Simulation summary

compound & space group & theory & result & measured \\
\hline
NaV2O4 & C2/c & r²SCAN+U & magnetisation 0.42 T & - \\
Cs$_{2}$F$_{5}$KOV & I4mm, no. 107 & r²SCAN+U & magnetisation 0.064 T & - \\
Ti5Fe4Ir & P4/mmm & r2SCAN & magnetisation 0.17 T; spin polarisation at Fermi level 7 % & - \\
C4H12Cu3N20 & P-1 & r²SCAN+rVV10 & magnetisation 0.088 T & - \\
AgF$_{6}$Pd & P-1, no. 2 & r2SCAN & magnetisation 0.11 T & - \\
Na3U2NpN6 & C2/m & r2SCAN & magnetisation 0.26 T; spin polarisation at Fermi level 100 % & - \\
Cr$_{4}$GdO$_{16}$Rb$_{5}$ & P2/m, no. 10 & r2SCAN & magnetisation 0.19 T & - \\
Co$_{6}$GeSi & P4/mmm, no. 123 & r2SCAN & magnetisation 1.18 T; spin polarisation at Fermi level -29 % & - \\
Br$_{6}$CeNa$_{3}$ & C2, no. 5 & r²SCAN+U & magnetisation 0.036 T & - \\
FeRbSe$_{3}$V & P2$_{1}$/m, no. 11 & r2SCAN & magnetisation 0.15 T; spin polarisation at Fermi level -61 % & - \\
GeRu$_{4}$Zn$_{2}$Zr & P4/mmm, no. 123 & r2SCAN & magnetisation 0.11 T; spin polarisation at Fermi level -30 % & - \\
Rb2NaNpCl6 & P21/c & r²SCAN+rVV10 & magnetisation 0.15 T & - \\
Ga$_{2}$GeTi$_{5}$ & I4/mcm, no. 140 & r2SCAN & magnetisation 0.38 T; spin polarisation at Fermi level 3 % & - \\
antiperovskite Fe$_{3}$NRh & - & r2SCAN & magnetisation 1.98 T; spin polarisation at Fermi level -78 % & saturation moment per atom 1.66 μB (powder, saturation magnetisation) \\
PdRuSc$_{6}$ & I4/mmm, no. 139 & r2SCAN & magnetisation 0.25 T; spin polarisation at Fermi level 54 % & - \\
Co$_{2}$IrPt$_{2}$Rh$_{2}$ & C2/m, no. 12 & r2SCAN & magnetisation 0.76 T; spin polarisation at Fermi level 0.0 % & - \\
SbSc$_{5}$Sn$_{2}$ & I4/mcm, no. 140 & r2SCAN & magnetisation 0.15 T; spin polarisation at Fermi level 62 % & - \\
Sr4Rh3O10 & I4/mmm & r2SCAN & magnetisation 0.18 T; spin polarisation at Fermi level -86 % & - \\
Hg3UTe2Cl6 & P21/c & r²SCAN+rVV10 & magnetisation 0.064 T & - \\
F$_{8}$Li$_{2}$NpPu & I-4, no. 82 & r²SCAN+U & magnetisation 0.073 T & - \\
Ag$_{2}$F$_{8}$InPb & P-1, no. 2 & r2SCAN & magnetisation 0.067 T & - \\
RhPt2Au & P4/mmm & r2SCAN & magnetisation 0.36 T; spin polarisation at Fermi level -11 % & - \\
Fe$_{3}$NiPt$_{12}$ & P4/mmm, no. 123 & r2SCAN & magnetisation 0.79 T; spin polarisation at Fermi level -15 % & - \\
FeNi5Pt6 & Cmmm & r2SCAN & magnetisation 0.75 T; spin polarisation at Fermi level -61 % & - \\